First-principles data

(100)-oriented orthorhombic lanthanum titanium trioxide surface (Pnma, orthorhombic), film 5.6 angstroms in thickness
functional: hybrid DFT (HSE06)
computed E_gap: 0.00 eV
experiment: bulk LaTiO3 (Pnma): band gap = 0.2 eV (300 K, optical conductivity)

(010)-oriented orthorhombic cobalt diselenide surface, film 8.6 angstroms in thickness
functional: hybrid DFT (HSE06)
mean density of states in a window of roughly ±0.2 eV centred on E_F: 0.474 states/eV per atom